First-principles data

| formula | symmetry | expt. | functional | remark | result |
|---|---|---|---|---|---|
| CoCd | P-6m2, no. 187 | - | PBEsol | - | mean atomic volume 14.7 Å³ per atom |
| ZnHg2STe2 | P3m1 | - | MACE-MPA-0 (machine-learned potential) | - | Hill shear modulus 15.32 GPa; Hill-averaged Young's modulus 40.63 GPa; elastic stiffness c11 62.28 GPa; elastic stiffness c12 28.15 GPa; elastic stiffness c13 24.30 GPa; elastic stiffness c33 73.20 GPa |
| FeNbO4 | Cmmm | FeNbO4 (P2/c): volume 10.82 Å³/atom (diffraction) | PBEsol | - | mean atomic volume 10.9 Å³ per atom |
| Ca2SnPbO6 | P4/mmm, no. 123 | - | TPSS | doubtful | DOS within ~0.2 eV of EF 0.014 states/eV per atom |